DFT results

compound	space group	observed	theory	cell volume per atom [A^3/atom]
Sc$_7$Ge$_4$	No. 12	-	DFT (r2SCAN)	20.5
Zn$_2$SiS$_4$	No. 82	-	DFT (r2SCAN)	20.0
RbGaC$_9$Te$_2$	No. 69	-	r²SCAN+rVV10	18.5
CdSnF$_6$	No. 148	volume = 15.06 Å³/atom (diffraction)	r²SCAN+rVV10	14.2
Ga3BO6	Pnma	-	r²SCAN+rVV10	9.1
La$_5$Au$_2$Bi$_3$Sb$_2$	No. 160	-	r²SCAN+D4	32.0
Cs$_{2}$GeS$_{4}$Zn	C2	-	DFT (r2SCAN)	31.4
La$_2$LuGa$_4$AlO$_{12}$	No. 73	-	DFT (r2SCAN)	12.1
SrPtF$_6$	No. 148	-	r²SCAN0	16.1
CdZnGe2O6	R-3	-	DFT (r2SCAN)	10.6
Ti$_3$TcRu$_2$	No. 65	-	DFT (r2SCAN)	14.5
BiTe (bismuth monotelluride)	No. 166	BiTe (P-3m1): volume = 33.89 Å³/atom (diffraction)	DFT (r2SCAN)	35.9